Computed values

| Formula | Space group | System | expt. | Method | Result |
|---|---|---|---|---|---|
| InGa4AlSb6 | P3m1 | - | - | MACE-MPA-0 (machine-learned potential) | bulk elastic modulus 47 GPa |
| B1 LaS | - | - | - | AM05 | average DOS within approximately ±0.2 eV of the Fermi level 0.564 states/eV per atom; average band velocity magnitude at E_F 6.986 10⁵ m/s |
| Ce2CoAgIn | Pmc21 | under biaxial strain of -2% in the (100) plane | - | DFT-PBE | average DOS within approximately ±0.2 eV of the Fermi level 1.823 states/eV per atom; E_strain 4.961 meV atom⁻¹; average in-plane stress (tensile positive) -1.663 GPa |
| cuprite (Cu2O) | - | - | volume = 12.97 Å³/atom (diffraction) | PBEsol+D3(BJ) | mean atomic volume 12 A^3/atom |